{"compound": "LiGaI3", "space_group": "P2_1/m", "method": "r2SCAN meta-GGA", "theoretical energy gap [eV]": 2.76}
{"compound": "Cu2WO4", "space_group": "C2/c", "method": "r2SCAN+rVV10", "theoretical energy gap [eV]": 1.27, "experiment": "Cu2WO4 (P1): band gap = 1.97 eV (powder, diffuse reflectance)"}
{"compound": "BaNd2ZnS5", "space_group": "I4/mcm", "method": "DFT (PBE)", "remark": "4f levels left out", "theoretical energy gap [eV]": 1.17}
{"compound": "TiMoAs", "space_group": "P-62m", "method": "r2SCAN meta-GGA", "theoretical energy gap [eV]": 0.00}
{"compound": "Tl2GeTe4", "space_group": "I222", "method": "HSE06 hybrid DFT", "theoretical energy gap [eV]": 0.78}
{"compound": "lithium tetrafluoroaurate (LiAuF4)", "space_group": "I4/mcm", "method": "HSE06 hybrid DFT", "theoretical energy gap [eV]": 3.94}
{"compound": "cesium hydrosulfide (CsSH)", "space_group": "I4/m", "method": "r2SCANh", "theoretical energy gap [eV]": 4.55}
{"compound": "Sc5NiSi2", "space_group": "Ama2", "method": "r2SCAN meta-GGA", "theoretical energy gap [eV]": 0.00}